First-principles data

According to Boltzmann equation in r2SCAN, orthorhombic ordered BeSe0.5S0.5 in Pna21, No. 33 has a relative coherence contribution to the lattice thermal conductivity at 300 K (BTE, r2SCAN) of 0.24 %, a ratio of largest to smallest principal lattice thermal conductivity at 300 K from the phonon Boltzmann equation at the r²SCAN level of 1.16, a r2SCAN BTE phonon thermal conductivity κph in the direction of poorest heat conduction at 300 K of 40.92 W/(m·K), a mean fractional phonon linewidth at T = 300 K from r²SCAN Boltzmann transport calculations of 0.33 % and an avg. lattice thermal conductivity (LTC) at 300 K with the r2SCAN meta-GGA of 43.3 W/(m·K). According to Boltzmann equation in r2SCAN, marcasite-type RuAs2 in Pnnm, No. 58 has a relative coherence contribution to the lattice thermal conductivity at 300 K (BTE, r2SCAN) of 0.25 %, a ratio of largest to smallest principal lattice thermal conductivity at 300 K from the phonon Boltzmann equation at the r²SCAN level of 1.10, a r2SCAN BTE phonon thermal conductivity κph in the direction of poorest heat conduction at 300 K of 33.49 W/(m·K), a mean fractional phonon linewidth at T = 300 K from r²SCAN Boltzmann transport calculations of 0.26 % and an orientation-averaged phonon thermal conductivity at 300 K from r²SCAN Boltzmann transport calculations of 34.60 W/(m·K). As measured, it has a thermal conductivity of 16 W/(m K) (polycrystal, 295 K, laser flash). At the Boltzmann equation in r2SCAN level, rhombohedral ZnCdSeS in R3m, No. 160 shows a relative coherence contribution to the lattice thermal conductivity at 300 K (BTE, r2SCAN) of 1.77 %, a ratio of largest to smallest principal lattice thermal conductivity at 300 K from the phonon Boltzmann equation at the r²SCAN level of 1.07, a r2SCAN BTE phonon thermal conductivity κph in the direction of poorest heat conduction at 300 K of 5.41 W/(m·K), a mean fractional phonon linewidth ⟨Γ/ω⟩ at T = 300 K from r²SCAN of 3.2 % and an orientation-averaged phonon thermal conductivity at 300 K from r²SCAN Boltzmann transport calculations of 5.53 W/(m·K). According to Boltzmann equation in r2SCAN, TaPtAl in Cmcm has a relative coherence contribution to the lattice thermal conductivity at 300 K (BTE, r2SCAN) of 1.13 % and a mean fractional phonon linewidth at T = 300 K from r²SCAN Boltzmann transport calculations of 0.94 %. According to Boltzmann equation in r2SCAN, hexagonal Mo3W2Mg3N10 in P63/mmc, No. 194 has a relative coherence contribution to the lattice thermal conductivity at 300 K (BTE, r2SCAN) of 0.32 %, a mean fractional phonon linewidth at T = 300 K from r²SCAN Boltzmann transport calculations of 0.37 % and an avg. lattice thermal conductivity (LTC) at 300 K with the r2SCAN meta-GGA of 69.0 W/(m·K). At the Boltzmann equation in r2SCAN+rVV10 level, chalcopyrite SnMgAs2 shows a relative coherence contribution to the lattice thermal conductivity at 300 K (BTE, r2SCAN) of 0.93 %, a ratio of largest to smallest principal lattice thermal conductivity at 300 K from the phonon Boltzmann equation at the r²SCAN level of 1.04, a r2SCAN BTE phonon thermal conductivity κph in the direction of poorest heat conduction at 300 K of 12.90 W/(m·K), a mean fractional phonon linewidth at T = 300 K from r²SCAN Boltzmann transport calculations of 0.77 % and a mean phonon thermal conductivity κph at 300 K calculated using r2SCAN with van der Waals corrections of 13.1 W/(m·K). At the Boltzmann equation in r2SCAN level, monoclinic SnPt2Zn2O8 in Pm, No. 6 shows a relative coherence contribution to the lattice thermal conductivity at 300 K (BTE, r2SCAN) of 1.98 %, a lattice thermal conductivity anisotropy κ_max/κ_min at 300 K (r2SCAN) of 3.6, a minimum over directions of the r2SCAN lattice thermal conductivity (LTC) at 300 K of 7.91 W/(m·K), a mean fractional phonon linewidth ⟨Γ/ω⟩ at T = 300 K from r²SCAN of 0.9 % and an orientation-averaged phonon thermal conductivity at 300 K from r²SCAN Boltzmann transport calculations of 16.12 W/(m·K). According to Boltzmann equation in r2SCAN+rVV10, GaAlSb2 in I-42d has a relative coherence contribution to the lattice thermal conductivity at 300 K (BTE, r2SCAN) of 0.38 %, a ratio of largest to smallest principal lattice thermal conductivity at 300 K from the phonon Boltzmann equation at the r²SCAN level of 1.06, a r2SCAN BTE phonon thermal conductivity κph in the direction of poorest heat conduction at 300 K of 40.04 W/(m·K), a mean fractional phonon linewidth at T = 300 K from r²SCAN Boltzmann transport calculations of 0.43 % and a mean phonon thermal conductivity κph at 300 K calculated using r2SCAN with van der Waals corrections of 41.7 W/(m·K). At the Boltzmann equation in r2SCAN level, rhombohedral Al2C3N6 in R-3c, No. 167 shows a relative coherence contribution to the lattice thermal conductivity at 300 K (BTE, r2SCAN) of 4.69 %, a ratio of largest to smallest principal lattice thermal conductivity at 300 K from the phonon Boltzmann equation at the r²SCAN level of 1.48, a r2SCAN BTE phonon thermal conductivity κph in the direction of poorest heat conduction at 300 K of 12.83 W/(m·K), a mean fractional phonon linewidth at T = 300 K from r²SCAN Boltzmann transport calculations of 1.11 % and an avg. lattice thermal conductivity (LTC) at 300 K with the r2SCAN meta-GGA of 14.89 W/(m·K). At the Boltzmann equation in r2SCAN+rVV10 level, In5As3S3 in Pmm2 shows a relative coherence contribution to the lattice thermal conductivity at 300 K (BTE, r2SCAN) of 1.94 %, a ratio of largest to smallest principal lattice thermal conductivity at 300 K from the phonon Boltzmann equation at the r²SCAN level of 2.72, a r2SCAN BTE phonon thermal conductivity κph in the direction of poorest heat conduction at 300 K of 2.32 W/(m·K), a mean fractional phonon linewidth at T = 300 K from r²SCAN Boltzmann transport calculations of 1.70 % and an orientation-averaged phonon thermal conductivity at 300 K from r²SCAN Boltzmann transport calculations of 4.00 W/(m·K). According to Boltzmann equation in r2SCAN+rVV10, rhombohedral SnGeO3 in R-3, No. 148 has a relative coherence contribution to the lattice thermal conductivity at 300 K (BTE, r2SCAN) of 1.00 %, a mean fractional phonon linewidth at T = 300 K from r²SCAN Boltzmann transport calculations of 1.10 % and a mean phonon thermal conductivity κph at 300 K calculated using r2SCAN with van der Waals corrections of 20.7 W/(m·K). At the Boltzmann equation in r2SCAN level, trigonal PtMgTeO6 in P-31c, No. 163 shows a relative coherence contribution to the lattice thermal conductivity at 300 K (BTE, r2SCAN) of 1.72 %, a ratio of largest to smallest principal lattice thermal conductivity at 300 K from the phonon Boltzmann equation at the r²SCAN level of 3.93, a r2SCAN BTE phonon thermal conductivity κph in the direction of poorest heat conduction at 300 K of 5.83 W/(m·K), a mean fractional phonon linewidth at T = 300 K from r²SCAN Boltzmann transport calculations of 0.90 % and an avg. lattice thermal conductivity (LTC) at 300 K with the r2SCAN meta-GGA of 17.2 W/(m·K).